Calculated properties

Formula	Symmetry	Case	Theory	Volume per atom [Å³/atom]	observed
KCu2NbSe4	Ama2	at 1 GPa	PET-OMat-S (machine-learned potential)	25.6	KCu2NbSe4 (Ama2) at ambient pressure: volume 25.42 Å³/atom (diffraction)
HfVO4	P-4m2	-	DFT (PBEsol)	10.0	-
hcp Au	P6_3/mmc	-	SevenNet-0 (machine-learned potential)	18.2	volume 17.77 Å³/atom (diffraction)
B4SbN3	P-43m	-	GFN1-xTB (tight binding)	8.7	-
CaMg2Sb2	P-3m1	+1.2% (10-10) biaxial strain	DFT (PBE)	29.3	unstrained CaMg2Sb2 (P-3m1): volume 28.51 Å³/atom (diffraction)
Hf2ZrTiN4	Cm	+1.5% (010) biaxial strain	DFT (PBE)	11.5	-
WMoN2	Pmm2	-1.5% uniaxial strain along [100]	SevenNet-0 (machine-learned potential)	10.4	-
HfZrSi2	Cmmm	-	DFT (PBE)	18.0	-